HSE06@PBE predicts that a (001)-oriented monoclinic PtPdSe4 surface [P2_1/c, monoclinic] (11.8 Å thin film) has a valence band maximum below the vacuum level of 5.17 eV.

PET-OMAD-S (machine-learned potential) gives a (11-20)-oriented rhombohedral In2PSb surface [R3m, rhombohedral] (8.9 Å thin film) a surface energy γ of 0.44 J m-2.

r2SCAN+rVV10 gives Se on the Sb site (Se_Sb) in rhombohedral SrHfSb2 [R-3m, rhombohedral] (sublattice concentration 1/14) (remark: doubtful: it includes the strain energy of another functional's geometry) a ΔE_sub of -1.40 eV.

HSE06@PBE gives orthorhombic Ta2O5 [Pmmn, orthorhombic] a theoretical E_g^dir of 4.664 eV. When Ta2O5 (Amm2) is measured, the band gap is 4.0 eV (powder, diffuse reflectance).

DFT (PBE) gives a neutral Cd vacancy (V_Cd) in rhombohedral Cd3ZnSSe3 [R3m, rhombohedral] (32-atom simulation cell) a mean outward displacement of first-shell atoms from the defect site of -0.141 angstrom and a maximum host-atom displacement Δr_max of 0.199 angstrom.

DFT (PBEsol) predicts that the (110) surface of CsCl-type RhIn [Pm-3m] (9.0 Å film) has a mean NN distance of 2.712 angstrom, a film thickness (nucleus to nucleus) of 7.101 angstrom and a minimum interatomic distance of 2.663 angstrom.

MACE-MPA-0 (machine-learned potential) gives rhombohedral TiIn3O6 [R3, rhombohedral] a formation enthalpy of -2.01 eV atom⁻¹.

AM05 predicts that orthorhombic Cs2Hg3S4 [Ibam, orthorhombic] has a theoretical largest energy gap near the Fermi level of 1.823 eV and a theoretical energy gap between occupied and unoccupied states of 1.823 eV. Measurements on it find a band gap of 2.8 eV.

revPBE gives the (001) surface of CoPdSi2 [P21] (13.8 Å film) a theoretical band gap E_g of 0.00 eV.

DFT (PBEsol) predicts that the (100) surface of D022 TaAl3 [I4/mmm] (11.5 Å film) has a workfunction of 4.41 eV. In experiments on TaAl3 (phase not stated), the work function is 3 eV (1500 K, approximate).

BLYP predicts that P on the S site (P_S) (next to 3 Sn) in rhombohedral ZrSn3S8 [R-3m, rhombohedral] (sublattice concentration 1/16) (remark: doubtful: it includes the strain energy of another functional's geometry) has a ΔE_sub of 1.56 eV.

DFT (PBEsol) gives a neutral Zn vacancy (V_Zn) (site 1 of 3) in trigonal Cd3Zn3S5Se [P3m1, trigonal] (36-atom simulation cell) (remark: doubtful: the moment doesn't fit the electron count, so bands are partly filled on this k-mesh) a theoretical largest energy gap near the Fermi level of 0.979 eV and a theoretical energy gap between occupied and unoccupied states of 0.000 eV.

DFT (PBEsol) gives a neutral O vacancy (V_O) (site 1 of 3) in orthorhombic BaSr4O5 [Immm, orthorhombic] (30-atom host supercell, chemical potentials taken from the elemental phases) a formation energy of 6.40 eV.

DFT-LDA predicts that a neutral N vacancy (V_N) (next to 6 Zr) in trigonal HfZrN2 [P-3m1, trigonal] (32-atom host supercell, chemical potentials taken from the elemental phases) has a formation energy of 4.23 eV.

DFT (PBE) predicts that Hf2SnSiO8 [I-4m2] has an orientationally averaged effective hole mass (harmonic average) of 3.716 m_e, a VRH Young's modulus of 174.8 GPa and a highest Gamma-point phonon wavenumber of the calculated cell of 907.0 cm-1.

PET-MAD-S 1.6 (machine-learned potential) predicts that a (100)-oriented orthorhombic WMoN2 surface [Pnnm, orthorhombic] (7.3 Å thin film) has a surface energy γ of 2.23 J m-2.